Computed values

NbVO5 [P4/nmm, no. 129], at a pressure of 6 GPa | r²SCAN | computed band gap 2.11 eV
Al2B4N5As [R3] | DFT-LDA | electron effective mass 1.23 m_e
SrLiBi [P-6m2, no. 187] | HISS+SOC (remark: without LO-TO splitting) | highest zone-center phonon 362 cm-1
Rb3AgMg4Sb4 [I4mm, no. 107] | MS-B86bl (remark: doubtful: the cell and its end members may not have kept one structure) | energy of mixing from RbMgSb and AgMgSb in the P4/nmm structure 32.81 meV/atom
Sr2Au3Ge [R-3m, no. 166] | vdW-DF-cx | formation energy -0.63 eV/atom
MnRh2Al [Fm-3m] | HISS | density of states within about 0.2 eV of the Fermi level 0.204 states/eV per atom | spin polarisation near the Fermi level -20.12 % | largest spin moment on one atom 4.280 μB
ZnWO4 [P2/c, no. 13], uniaxial [001] strain of +1.2% | GGA-PBEsol | volume 10.9 Å³/atom [experimental value: unstrained ZnWO4 (P2/c): volume = 11.03 Å³/atom (diffraction)]
Mg3Cd3S4Se2 [P4mm, no. 99] | PET-OMat-S (machine-learned potential) (remark: without LO-TO splitting) | highest zone-center phonon 300 cm-1
Os3As2 [P-3m1, no. 164] | HSE | density of states within about 0.2 eV of the Fermi level 0.463 states/eV per atom | shear modulus (Hill average) 76.65 GPa | Young's modulus (Hill average) 208.8 GPa | elastic constant C11 388.8 GPa | elastic constant C12 255.8 GPa | elastic constant C13 183.6 GPa
GaSiSb [P-3m1, no. 164], at the lattice parameters of GaGeSb | WC | density of states within about 0.2 eV of the Fermi level 0.063 states/eV per atom
AlGa3Sb2As2 [P3m1, no. 156], at a pressure of 4 GPa | DFT-LDA | computed band gap 0.00 eV
W2Al [I4/mcm, no. 140] | SCAN+rVV10 | volume 15.0 Å³/atom
Sr2ThLi2S5 [C2/m] | DD-RSH-CAM | computed smallest direct gap 3.266 eV
HfZrTiS6 [P3m1, no. 156], uniaxial [11-20] strain of +1.5% | PET-OMat-S+D3(BJ) (machine-learned potential) (remark: without LO-TO splitting) | highest zone-center phonon 356 cm-1
Ta4GeC2P [P-6m2] | r2SCAN-L | formation energy -0.65 eV/atom
Cu2CdSiSeTe3 [Cm, no. 8], uniaxial [100] strain of -3% | GGA-PBEsol | volume 25.6 Å³/atom
Cu2CoIrS4 [Pm, no. 6] | LDA+U | energy of mixing from CuIrS2 and CuCoS2 in the P21/m structure 12.73 meV/atom
GaAl2PAs2 [P3m1, no. 156] | HLE17 | computed smallest direct gap 1.702 eV
Ba2LaAsO6 [Fm-3m, no. 225] | SOGGA | bulk modulus 142 GPa
TaNiSi4 [R-3m, no. 166] | HSE | computed band gap 0.00 eV
Cu2ZnSnSe2Te2 [Fmm2, no. 42] | GGA-PBEsol | lowest optical phonon at the zone centre (negative if imaginary) 50.67 cm⁻¹ | mean lattice thermal conductivity at 300 K 6.887 W/(m K) | mean lattice thermal conductivity at 300 K with a single isotope of each element 7.001 W/(m K)
Mo2Ge [P-31m, no. 162] | PET-OMAD-S (machine-learned potential) | lowest optical phonon at the zone centre (negative if imaginary) 25.68 cm⁻¹
Cu2HgSiSeS3 [Cm, no. 8] | MS2 | computed band gap 0.54 eV
MoGa [Cmcm, no. 63] | r2SCAN+rVV10 | volume 14.9 Å³/atom